Calculated properties

According to PBE, Hf₂CaSrO₆ (P4/mmm) (12 GPa) has a unit cell dimension a of 5.705 Å, a c of 4.033 Å, a D_calc of 7.346 g/cc, an average nearest-neighbor distance of 2.183 Å, a shortest center-to-vertex distance in the Hf coordination polyhedron of 2.017 Å and a maximum first-shell bond length around hafnium of 2.017 Å.
According to PBEsol, AlInO₃ (C2/m) has a wavenumber of the lowest-lying optical phonon at the Brillouin zone centre (negative if imaginary) of 71.77 cm^-1.
At the r²SCAN+D3(BJ) level, TiSnTaS6 (P3m1) (+2% biaxial strain in the (0001) plane, other dimensions held) shows an average nearest-neighbor distance of 2.499 Å, a shortest center-to-vertex distance in the S coordination polyhedron of 2.453 Å and a maximum first-shell bond length around sulfur of 2.543 Å.
At the PBE level, AlZnEuP₂ (P2₁/m) (uniaxial [010] strain of +2.25%) shows a maximum first-shell bond length around zinc of 2.553 Å and a ⟨ε⊥⟩ of -0.631 %.
According to GLLB-SC, cubic perovskite cesium tin bromide (uniaxial [110] strain of -2%) has a me* of 0.19 m₀.
According to r²SCAN+rVV10, NbVCN (R3m) (under biaxial strain of -1.6% in the (0001) plane) has a computed energy band gap of 0.00 eV.
At the PBE level, Sn₂Mn₃V₃ (Pm) (remark: doubtful: it includes the strain energy of another functional's geometry) shows an E_form of 0.04 eV/atom.
According to r2SCAN, CsCl-type cobalt aluminide (uniaxial [111] strain of +2%) has a wavenumber of the lowest-lying optical phonon at the Brillouin zone centre (negative if imaginary) of 320.6 cm^-1.
According to MACE-MPA-0 (machine-learned potential), AlGa₃P₃As (Cm) (uniaxial [010] strain of -1.5%) has a strain energy Es of 1.750 meV per atom and a stress along the uniaxial loading direction (positive for tension) of -1.739 GPa.
At the SevenNet-l3i5 (machine-learned potential) level, NiAlNb₂ (Pmm2) (8 GPa) shows a V/N of 15.1 Å3/atom.
According to PBE, a sheet of BiSbSe2Te has a computed lowest direct band-gap energy E_dir of 1.182 eV.
Experimentally, unstrained WSi2 (I4/mmm) has a shear modulus of 204 GPa and a Young's modulus of 468 GPa. According to PET-OMat-S (machine-learned potential), tungsten disilicide (P6₄22) (lattice fixed to that of TaSi₂) has a G_Hill of 93.96 GPa, a modulus of elasticity (Hill average) of 233.3 GPa, a second-order elastic constant C11 of 245.8 GPa, a second-order elastic constant C12 of 44.80 GPa, a second-order elastic constant C13 of 130.8 GPa and a second-order elastic constant C33 of 306.9 GPa.
According to r2SCAN, W₂VCN₂ (Amm2) has a computed energy band gap of 0.00 eV.
According to PBE, ZnMg₂SSe₂ (I4̄m2) (remark: without LO-TO splitting) has a highest optical phonon frequency at Γ of 327 cm^-1.
At the PBE level, rutile-type zirconia (P4₂/mnm) shows a relative energy (fluorite-type polymorph taken as zero) of -22.06 meV per atom.
According to PBEsol, In₄P₃As (Cm) (under biaxial strain of +1% in the (001) plane) has a computed energy band gap of 0.25 eV.
According to PBEsol, P₃Sb (Pm) has a computed energy band gap of 0.00 eV.
In experiments on GaSb (P63mc), the band gap is 0.84 eV (nanostructure, monochromated valence EELS onset). At the PBEsol+D3(BJ) level, wurtzite GaSb (P63mc) shows a computed lowest direct band-gap energy E_dir of 0.174 eV.
At the PBE+D3(BJ) level, CuH₄GaO₄ (P2/m) shows a D_calc of 3.955 g/cc, an average nearest-neighbor distance of 1.204 Å, a unit cell dimension a of 4.530 Å, a unit cell dimension b of 3.159 Å, a c of 5.910 Å and a β (conventional cell) of 92.41 °.
According to WC, half-Heusler CoZrAs has a K0 of 167 GPa.
According to PBEsol+D3, ZnMgGeO₄ (I2₁2₁2₁) (remark: doubtful: it includes the strain energy of another functional's geometry) has an E_form of -1.95 eV/atom.
According to rev-vdW-DF2, MoNbSe₄ (P6̄m2) (under biaxial strain of +1.5% in the (0001) plane) has a (0001) out-of-plane strain of -0.629 %.
At the SevenNet-0 (machine-learned potential) level, Bi₂VMnBr₂ (Pm) (remark: not the ground state) shows a K0 of 31 GPa.
In the lab, ZrSiO4 (I41/amd) shows a volume of 10.86 Å³/atom (diffraction). At the revTPSS level, ZrSiO4 (Cmmm) shows a V/N of 10.4 Å3/atom.
At the MACE-MPA-0 (machine-learned potential) level, Zn₄MgS₄Se (R3m) shows a second-order elastic constant C44 of 23.09 GPa.
According to GW (G0W0@PBE), cesium sodium yttrium fluoride (Fm3̄m) has a computed lowest direct band-gap energy E_dir of 10.93 eV.
At the LDA level, a sheet of CdGeSe₂ (remark: doubtful: it includes the strain energy of another functional's geometry) shows an E_form of -0.09 eV/atom.
According to optB88-vdW, InScN₂ (R3̄m) has a me* of 0.73 m₀.
At the PBEsol level, HfZrCrN3 (Imm2) (at 6 GPa) (remark: doubtful) shows a V/N of 10.4 Å3/atom.
According to BLYP, a sheet of GeSSe (lattice fixed to that of SnSSe) (remark: doubtful) has an E_vac − E_CBM of 5.56 eV.
According to PBEsol, NbTaP₂ (Pc) (under biaxial strain of +0.75% in the (001) plane) has a computed energy band gap of 0.00 eV.
According to PBEsol, Ni₃Pt₃Fe₂ (Pmm2) (under biaxial strain of +2.4% in the (001) plane) has a spin polarization near the Fermi level of -53.92 %, a largest local magnetic moment (spin contribution) of 3.097 Bohr magnetons, a strain energy Es of 15.62 meV per atom and an average in-plane stress (tensile positive) of 8.756 GPa.